Cu₂CdO₄ in I4₁/a by vdW-DF-cx → theoretical band gap Eg 0.24 eV
La₂YO₂ in I4/mmm by DFT-r2SCAN → density of states N(E) averaged over approximately EF ± 0.2 eV 1.015 states/eV per atom
BaSrTi2O6 in Cm by DFT-r2SCAN → theoretical lowest direct bandgap 2.689 eV; vs lab value: BaSrTi2O6 (alloy, Pm-3m): smallest direct gap 3.96 eV (film, optical transmittance)
litharge (PbO), -1% axial strain in the [110] direction by rVV10 → theoretical band gap Eg 1.16 eV; vs lab value: unstrained PbO (litharge (α, tetragonal), P4/nmm): band gap 1.9 eV
Ca₂Si₃O₈ in C2/m, (001) in-plane biaxial strain of -1% by DFT-HSE06 → theoretical lowest direct bandgap 6.737 eV, median energy of optical excitations 15.01 eV, strain energy per atom 1.814 meV per atom, direction-averaged in-plane stress σip (positive for tension) -2.594 GPa
MgAl₂GeO₆ in R3̄ by DFT-PBEsol → static dielectric constant ε0 8.9
V₂Mn₃CoSn₂ in R3m by WC (remark: doubtful: it includes the strain energy of another functional's geometry) → E_form -0.08 eV atom⁻¹
Na₃CrH₆ in C2/m, (001) in-plane biaxial strain of -1% by DFT-PBEsol → total magnetic moment per atom 0.30 μB per atom
C₁₄H₂₄N₂NiO₁₅P₄ in C2/c, under 1.5 GPa pressure by r2SCAN+rVV10 → wavenumber of the lowest-lying optical phonon at the Brillouin zone centre (negative if imaginary) 50.66 1/cm
MgCdHg2S4 in P4mm by LAK → density of states N(E) averaged over approximately EF ± 0.2 eV 0.142 states/eV per atom
CoW in Pm3̄m, at the lattice parameters of CoFe by DFT-HSE06 → density of states N(E) averaged over approximately EF ± 0.2 eV 0.460 states/eV per atom, spin polarization near the Fermi level 17.83 %, largest single-site spin moment (m_max) 1.768 μ_B
CdZn₃S₂Se₂ in Pmm2 by Stillinger-Weber (force field) (remark: without LO-TO splitting) → maximum zone-center phonon frequency (no LO-TO splitting) 448 1/cm